DFT-PBEsol gives Ru2PtNiSi4 [Pm] (remark: doubtful: it includes the strain energy of another functional's geometry) a formation energy of -0.69 eV/atom.
MS2 predicts that rhombohedral BiFeO$_3$ (remark: not the ground state) has a net magnetic moment of 1.00 μB/atom. In experiments on BiFeO3 (perovskite), the saturation moment per atom is 0.01 μB (in a saturating field, 5 K, weak ferromagnetism of canted antiferromagnet, epitaxial film, SQUID magnetometry).
DFT-PBEsol gives CsCl-type AlNi (in the AlCu lattice) a computed band gap of 0.00 eV. In the lab, unstrained AlNi (CsCl structure, Pm-3m) shows a band gap of 0 eV (metallic, no gap).
DFT (LDA) predicts that InGaN2 [R-3m] (on the lattice of InAlN2) has a computed band gap of 0.58 eV. Experimentally, In0.5Ga0.5N (alloy, wurtzite, P63mc) has a band gap of 1.75 eV (film, 295 K, optical absorption).